Computed values

As measured, Mo (Im-3m) has a volume of 15.58 Å³/atom (diffraction). Mo [P63/mmc, No. 194] was studied in r2SCAN meta-GGA, where its average volume per atom equals 16.0 Å3/atom. ZnMnO3 [R-3] was studied in HSE06 hybrid DFT, where its calculated energy band gap equals 3.45 eV. Si_Sb in Al3GaSb4 [P-43m, No. 215] was studied in a hydrogen-like model (on r2SCAN+rVV10's band mass) (remark: a hydrogen-like estimate), where its distance of the deepest charge transition level from the closer band edge equals 0.04 eV and its Si acceptor level above the valence band maximum equals 0.04 eV. Within r2SCAN meta-GGA, Si_i in Zr2BN [Cmcm, No. 63] (remark: with one B atom pushed out of its site) is found to have a change in cell volume induced by one extra silicon atom of 17.5 Å³. The (112) face of Bi4ZnPr2 [P-4m2, No. 115] was studied in r2SCAN meta-GGA, where its r2SCAN energy change on adsorption of H2 without dissociation equals -0.17 eV. Within r2SCAN meta-GGA, the (20-1) face of CoY2 [C2/m, No. 12] (remark: on (20−1), C next to Y, H to Co and Y) is found to have a r2SCAN final-state (FS) energy of CH4 split into neighbouring adsorbates of -1.21 eV. ZrLa2N3 [P-3m1, No. 164] was studied in r2SCAN meta-GGA, where its net magnetization equals 0.00 μB per atom. Within RPBE, the (011) face of Sn4Mn4La3 [Immm, No. 71] (remark: on (011), with the saddle 0.10 eV below the gas) is found to have a RPBE activation energy for H2O dissociation from the gas phase of 0.00 eV. BeRu2Ge [Fm-3m, No. 225] was studied in r2SCAN meta-GGA, where its mass density equals 9.70 g/cm³, its energy relative to the most stable decomposition products equals 45 meV per atom, its cohesive energy (E_coh) equals 5.34 eV atom⁻¹ and its DOS at E_F equals 0.71 per eV per atom. Al15Mg24BiN32 [P1, No. 1] (ISPIN = 1) was studied in r2SCANh, where its average volume per atom equals 11.1 Å3/atom. Within r2SCAN meta-GGA, IrNi3Si8 [Pm-3m, No. 221] is found to have an E_f of -0.41 eV atom⁻¹. C_i in ZrHf3O8 [P-1, No. 2] was studied in the study of a defect (r2SCAN, against HSE06's band edges), where its defect formation energy at mid-gap under the most favorable growth conditions equals 4.55 eV and its formation energy of the interstitial with the Fermi level at midgap, referenced to the pure element equals 4.55 eV. Within r2SCAN meta-GGA, the (100) face of SnNa2Se3 [P21/c, No. 14] is found to have an ionization energy of 4.87 eV. Within r2SCAN+U, Li4FeNbW2O12 [P1] is found to have a net magnetization of 0.00 μB per atom. GaFeBi2O6 [P1, No. 1] was studied in r2SCAN+U, where its mass density equals 7.95 g/cm³ and its energy relative to the most stable decomposition products equals 20 meV per atom. In experiments on WSe2 (P63/mmc), the smallest direct gap is 1.71 eV (2H, 77 K, A exciton transition energy, exciton binding not added) and the band gap is 1.2 eV (2H, bulk, indirect). Within HSE06 hybrid DFT, 2H-WSe2 [P63/mmc] is found to have a calculated minimum direct energy gap of 1.93 eV and a calculated band gap in the presence of spin-orbit coupling of 1.44 eV. BiCaO3 [R3, No. 146] was studied in HSE06 hybrid DFT, where its calculated minimum direct energy gap equals 3.00 eV. Within r2SCAN with the RPA's correction, CdPd3 [I4/mmm, No. 139] is found to have a mean energy of a vacancy set including the random-phase approximation correction of 1.43 eV. Al3Ca2Si [R-3m, No. 166] was studied in r2SCAN meta-GGA, where its net magnetization equals 0.00 μB per atom. Within r2SCAN+rVV10, the (210) face of Cu2BaTe2 [Pnma, No. 62] (remark: may be polar) is found to have a specific surface energy of 0.57 J/m^2. Within r2SCAN meta-GGA, the (170) face of ReTiB [Cmcm, No. 63] is found to have a specific surface energy of 3.56 J/m^2. The (10-12) surface of Zr5Ge3 [P63/mcm] was studied in r2SCAN meta-GGA, where its specific surface energy equals 1.78 J/m^2. Within r2SCAN meta-GGA, Ta3Ti3N [Fd-3m, No. 227] is found to have an average volume per atom of 15.7 Å3/atom. The (0001) face of Pt2Nd3 [R-3, No. 148] was studied in r2SCAN+rVV10, where its workfunction equals 3.16 eV. brownmillerite In2Ba2O5 was studied in HSE06 (on a learned potential's structures, which DFT didn't relax again where its forces were small, with any size correction from that potential's own relaxations, and in HSE06's lattice), where its copper interstitial migration energy along the most favorable pathway (HSE06) equals 0.876 eV. Within r2SCAN meta-GGA, Bi2Pb2Pr5 [Cmce, No. 64] is found to have a G-modulus of 23 GPa and a Young's modulus of 60 GPa. Within r2SCAN meta-GGA, the (10-10) surface of Ag2GaAlO4 [P-3m1] is found to have an ionization energy of 5.48 eV. Within r2SCAN+rVV10, V4Ti2O9 [P-3c1, No. 165] is found to have an average volume per atom of 10.1 Å3/atom. Ga2Mg2SrN4 [P4/m, No. 83] was studied in HSE06 hybrid DFT, where its average volume per atom equals 12.8 Å3/atom. Sr3Ga3NbSi2O14 [P321] was studied in r2SCAN meta-GGA, where its G-modulus equals 50 GPa and its Young's modulus equals 129 GPa. Within r2SCAN meta-GGA, Fe3Zn5 [Cmmm] is found to have an elongation of the equilibrium crystal habit of 1.037, an ECS flatness of 1, a surface area fraction of the dominant form on the equilibrium crystal shape of 54 %, a Wulff-shape surface energy Σγ_hkl A_hkl/ΣA_hkl of 1.57 J/m^2, a ΔE_f (5 nm particle) of 0.151 eV atom⁻¹ and an equilibrium morphology sphericity of 0.94. BiCu8In4Al4Te15 [P1] was studied in HSEsol, where its calculated energy band gap equals 0.00 eV.